{"compound": "In2BiSb", "space_group": "P4mm", "method": "PBEsol", "volume per atom [A^3/atom]": 28}
{"compound": "Ruddlesden-Popper SnBa2O4", "system": "+3% uniaxial strain along [100]", "lab value": "unstrained SnBa2O4 (I4/mmm): volume 16.17 Å³/atom (diffraction)", "method": "MS1", "volume per atom [A^3/atom]": 17}
{"compound": "TiHfS2Se2", "space_group": "C2/m, no. 12", "method": "optB88-vdW", "volume per atom [A^3/atom]": 22}
{"compound": "Y2In2GaN5", "space_group": "R-3m", "method": "CHGNet 0.3.0 (machine-learned potential)", "volume per atom [A^3/atom]": 13}
{"compound": "Pt2HfSi2", "space_group": "I4/mmm, no. 139", "method": "HSE06", "volume per atom [A^3/atom]": 16}
{"compound": "La2MgY", "space_group": "Fm-3m, no. 225", "method": "MACE-MPA-0 (machine-learned potential)", "volume per atom [A^3/atom]": 33}
{"compound": "RuMoVTa", "space_group": "F-43m, no. 216", "method": "r2SCAN", "volume per atom [A^3/atom]": 15}
{"compound": "AlPO4", "space_group": "Cmcm, no. 63", "lab value": "AlPO4 (P3121): volume 12.86 Å³/atom (diffraction)", "method": "PET-OMAD-S (machine-learned potential)", "volume per atom [A^3/atom]": 10}
{"compound": "Fe2NiB2", "space_group": "P2/m", "method": "HSE03", "volume per atom [A^3/atom]": 9}
{"compound": "Ca3Zn3BiAs2H3", "space_group": "R3", "method": "PET-OMat-S (machine-learned potential)", "volume per atom [A^3/atom]": 19}
{"compound": "LaY2LuO6", "space_group": "P3m1", "system": "-0.5% biaxial strain in the (0001) plane", "method": "vdW-DF2", "remark": "doubtful: the cell isn't fully relaxed", "volume per atom [A^3/atom]": 15}
{"compound": "AlGaN2", "space_group": "P4/nmm, no. 129", "system": "at 8 GPa", "method": "PET-OMat-S (machine-learned potential)", "volume per atom [A^3/atom]": 9}
{"compound": "NbO", "space_group": "Pm-3m, no. 221", "system": "+1% biaxial strain in the (110) plane", "lab value": "unstrained NbO (Pm-3m): volume 12.44 Å³/atom (diffraction)", "method": "HSE06", "volume per atom [A^3/atom]": 12}
{"compound": "Pt5Ti", "space_group": "Cmmm, no. 65", "method": "r2SCAN+SOC", "volume per atom [A^3/atom]": 15}
{"compound": "Cd2BaN2", "space_group": "P-3m1, no. 164", "method": "HSEsol", "volume per atom [A^3/atom]": 17}
{"compound": "Ga2KF7", "space_group": "Cmmm, no. 65", "method": "r2SCAN", "volume per atom [A^3/atom]": 12}
{"compound": "SnHfS2Te2", "space_group": "P3m1, no. 156", "method": "LDA", "volume per atom [A^3/atom]": 25}
{"compound": "Al2PAs", "space_group": "P3m1, no. 156", "method": "PET-OMat-S (machine-learned potential)", "volume per atom [A^3/atom]": 22}
{"compound": "CuIn", "space_group": "P63/mmc", "method": "MACE-MPA-0 (machine-learned potential)", "volume per atom [A^3/atom]": 19}
{"compound": "MoNbN", "space_group": "P4/nmm, no. 129", "method": "PBEsol", "volume per atom [A^3/atom]": 12}
{"compound": "PbSc", "space_group": "Cmcm, no. 63", "method": "r2SCAN", "volume per atom [A^3/atom]": 25}
{"compound": "ZnCd3Se4", "space_group": "Amm2, no. 38", "method": "r2SCAN", "volume per atom [A^3/atom]": 27}
{"compound": "Sn4PbS5", "space_group": "R-3m, no. 166", "method": "BEEF-vdW", "volume per atom [A^3/atom]": 26}
{"compound": "V2GaAlO8", "space_group": "Cm, no. 8", "method": "r2SCAN", "volume per atom [A^3/atom]": 11}
{"compound": "Sr3Sb2O8", "space_group": "R-3m, no. 166", "method": "PBEsol", "volume per atom [A^3/atom]": 16}
{"compound": "CuZnV3", "space_group": "I4mm, no. 107", "method": "r2SCAN", "volume per atom [A^3/atom]": 13}
{"compound": "CdZn5MgO7", "space_group": "Cm, no. 8", "method": "HSE06", "volume per atom [A^3/atom]": 12}
{"compound": "MgZnSSe", "space_group": "P-4m2", "system": "+1% biaxial strain in the (001) plane", "method": "r2SCAN", "volume per atom [A^3/atom]": 23}
{"compound": "RuW2Ta3", "space_group": "P4/mmm, no. 123", "method": "SevenNet-0 (machine-learned potential)", "volume per atom [A^3/atom]": 17}
{"compound": "HfPtSi", "space_group": "F-43m", "system": "at 5 GPa", "lab value": "HfPtSi (Pnma) at ambient pressure: volume 15.91 Å³/atom (diffraction)", "method": "PBEsol", "volume per atom [A^3/atom]": 18}
{"compound": "Hg2Br3I", "space_group": "Cm, no. 8", "method": "SevenNet-l3i5+D3(BJ) (machine-learned potential)", "volume per atom [A^3/atom]": 33}
{"compound": "MgZnSe2", "space_group": "P-4m2", "system": "at 3 GPa", "method": "PBEsol", "volume per atom [A^3/atom]": 23}